{"formula": "AlCo2Ni", "sg": "#225", "xc": "DFT (PBEsol)", "orbital moment of the most magnetic element [μB]": 0.032}
{"formula": "As2BaCu2", "sg": "#129", "xc": "PET-OMat-S (machine-learned potential)", "formation energy [eV/atom]": -0.50}
{"formula": "ScSbSe3", "sg": "Cc", "xc": "DFT (PBEsol)", "mean distance from the Sc site to its 6 nearest neighbours [Å]": 2.732}
{"formula": "FeV2S6", "sg": "C2/m", "case": "+2% uniaxial strain along [010]", "xc": "r2SCAN+D3(BJ)", "longest distance from V to its first shell of neighbours [Å]": 2.513, "mean transverse strain [%]": -0.576}
{"formula": "AgSbZn", "sg": "#186", "xc": "SevenNet-0 (machine-learned potential)", "remark": "doubtful: it relaxed to a cell whose proportions differ from the given one's by over 8%", "elastic constant C44 [GPa]": 10.46, "Poisson's ratio (Hill average)": 0.423, "longitudinal speed of sound in a polycrystal [km/s]": 3.042, "transverse speed of sound in a polycrystal [km/s]": 1.113, "elastic Debye temperature [K]": 132.6}
{"formula": "BeCdMg4S6", "sg": "#10", "xc": "r2SCAN meta-GGA", "electron effective mass [m_e]": 0.33}
{"formula": "AlGa3S2SeTe", "sg": "#1", "case": "P1 order with 50% unlike pairs", "xc": "r2SCAN+D3(BJ)", "formation energy [eV/atom]": -0.69}
{"formula": "phosphorus", "sg": "#166", "case": "started as C2/m", "xc": "r2SCAN+D3(BJ)", "density [g/cm³]": 2.882, "mean distance to the nearest neighbour [Å]": 2.253, "lattice constant a [Å]": 3.355, "lattice constant c [Å]": 21.97, "shortest distance from P to another atom [Å]": 2.253, "expt.": "P (phase not stated): density 1.82 g/cm³ (300 K)"}
{"formula": "PbHgTe2", "sg": "C2/m", "xc": "r2SCAN meta-GGA", "density [g/cm³]": 8.694, "mean distance to the nearest neighbour [Å]": 3.042, "lattice constant a [Å]": 7.654, "lattice constant b [Å]": 13.59, "lattice constant c [Å]": 7.671, "β of the conventional cell [°]": 107.8}
{"formula": "C", "sg": "R-3m", "case": "+0.5% uniaxial strain along [0001]", "xc": "r2SCAN+rVV10", "lattice constant a [Å]": 2.455, "lattice constant c [Å]": 20.60, "density [g/cm³]": 2.225, "mean distance to the nearest neighbour [Å]": 1.418, "shortest distance from C to its first shell of neighbours [Å]": 1.418, "longest distance from C to its first shell of neighbours [Å]": 1.418, "expt.": "unstrained C (graphite, P63/mmc): density 2.27 g/cm³ (293 K, crystal density)"}
{"formula": "tin(IV) fluoride", "sg": "#217", "xc": "PET-OMAD-S+D3(BJ) (machine-learned potential)", "volume [Å³/atom]": 13.2, "expt.": "SnF4 (I4/mmm): volume 13.01 Å³/atom (diffraction)"}
{"formula": "K4PtP2", "sg": "R-3m", "xc": "r2SCAN meta-GGA", "density of states within about 0.2 eV of the Fermi level [states/eV per atom]": 0.863}
{"formula": "Br2Cl4Na2Te", "sg": "#139", "xc": "PET-OMAD-S (machine-learned potential)", "formation energy [eV/atom]": -1.04}
{"formula": "C15 NbCo2", "sg": "Fd-3m", "xc": "HSE12", "calculated band gap [eV]": 0.00, "expt.": "band gap 0 eV (MgCu2 type, a metal, no gap)"}
{"formula": "Ti4Ru3", "sg": "R-3", "xc": "DFT (PBEsol)", "density of states within about 0.4 eV of the Fermi level [states/eV per atom]": 0.684}
{"formula": "WY2", "sg": "#139", "xc": "HSE06 hybrid DFT", "density of states within about 0.2 eV of the Fermi level [states/eV per atom]": 1.196, "mean Fermi velocity [10⁵ m/s]": 3.855}